Calculated properties

## monoclinic Au$_{2}$TlBi$_{2}$ (40-1) (space group No. 12)
r2SCAN+rVV10 results
workfunction: 4.16 eV

## ScPd2Au (space group Pmmn), (100) surface
r2SCAN+rVV10 results
workfunction: 4.54 eV

## orthorhombic K$_{2}$MnO$_{4}$ (010) (space group No. 62)
r²SCAN results
workfunction: 4.70 eV

## orthorhombic La$_{2}$Cu$_{9}$In$_{3}$ (010) (space group No. 58)
r²SCAN results
workfunction: 3.24 eV

## hcp Lu (10-11)
r2SCAN+rVV10 results
workfunction: 3.44 eV
lab value: Lu (P63/mmc): work function 3.3 eV (experimental value quoted from Michaelson's 1977 compilation)

## Hf2Au (space group I4/mmm), (107) surface
r²SCAN results
workfunction: 3.95 eV

## monoclinic La$_{2}$IrGa (20-1) (space group No. 11)
r2SCAN+rVV10 results
workfunction: 2.75 eV

## monoclinic Y$_{6}$Sb$_{5}$Se (10-1) (space group No. 12)
r²SCAN results
workfunction: 3.61 eV

## tetragonal Mg$_{2}$Pt (110) (space group No. 140)
r²SCAN results
workfunction: 3.47 eV

## orthorhombic La$_{2}$Cu$_{2}$Ga (001) (space group No. 71)
r²SCAN results
workfunction: 2.03 eV

## tetragonal HfTiN$_{2}$ (110) (space group No. 123)
r2SCAN+rVV10 results
workfunction: 2.38 eV

## AlB2-type HfB$_{2}$ (10-12)
r²SCAN results
workfunction: 4.05 eV
lab value: HfB2 (P6/mmm): work function 3.5 eV (thermionic emission)

## monoclinic Zr$_{5}$N$_{6}$ (10-1) (space group No. 12)
LDA results
workfunction: 3.08 eV

## hexagonal ZrO (10-11)
PBEsol results
workfunction: 3.22 eV

## ScTiN2 (space group C2/m), (31-1) surface
r²SCAN results
workfunction: 2.39 eV

## monoclinic Gd$_{2}$Os (100) (space group No. 11)
r2SCAN+rVV10 results
workfunction: 2.82 eV